Simulation summary

## trigonal Cr2SrF6 (P-31m, trigonal)
DFT-PBEsol results
remark: doubtful: the cell is unstable against strain in DFT
C11: 25.80 GPa
C12: 151.0 GPa
C13: 54.81 GPa
C33: 59.85 GPa
C44: 26.67 GPa

## Ba3La3YO9 (R3)
r2SCAN+D3(BJ) results
direction-averaged hole mass mh (harmonic mean): 1.563 m_e

## HfZr2Se6 (P-31m)
rev-vdW-DF2 results
V/N: 25.3 Å³ per atom

## tetragonal BaSr4Te5 (I4/mmm, tetragonal)
DFT-PBEsol results
frequency of the lowest Γ-point optical mode (negative values denote imaginary frequencies): 28.00 1/cm
ε∞ (isotropic average): 6.232
polarization-averaged long-wavelength refractive index: 2.496
ne − no: -0.001

## AsBi4P (Cm)
rVV10 results
E_form: 0.10 eV per atom

## hexagonal CuMg2 (P63/mmc, hexagonal), on the lattice of Mg2Pd
DFT-PBEsol results
density of states N(E) averaged over approximately EF ± 0.2 eV: 0.303 states/eV per atom
directionally averaged bare plasma frequency: 7.266 eV
intraband plasma frequency ωp (E ∥ ab): 7.381 eV
ωp ∥ c: 7.031 eV
direction-averaged ρλ: 10.25 10⁻¹⁶ Ω m²
in-plane ρ0 × λ (⊥ c): 10.11 10⁻¹⁶ Ω m²

## rhombohedral GeSi8C (R3m, rhombohedral), at 8 GPa
DFT (r2SCAN) results
volumetric change: -6.699 %

## orthorhombic Na3PS4 (Pmn21, orthorhombic), on the lattice of Ag3PS4
DFT (LDA) results
calculated Eg (direct): 2.184 eV
expt.: unstrained Na3PS4 (P-421c): band gap 4.05 eV (powder, UV-vis diffuse reflectance)

## Ca2SbI (R-3m)
DFT-PBEsol results
average electron effective mass: 0.37 m_e

## orthorhombic RhIr3Ti2Ta2 (Fmmm, orthorhombic), on the lattice of Ta2Mn2Ir3Rh
DFT-PBEsol results
remark: doubtful: it relaxed to a cell whose proportions differ from the given one's by over 8%
calculated bandgap: 0.00 eV

## rhombohedral MgBaSe2O6 (R-3, rhombohedral)
DFT-PBEsol results
static dielectric constant: 13.6

## rhombohedral BiSr2SbO6 (R-3, rhombohedral)
DFT-PBEsol results
V/N: 14.8 Å³ per atom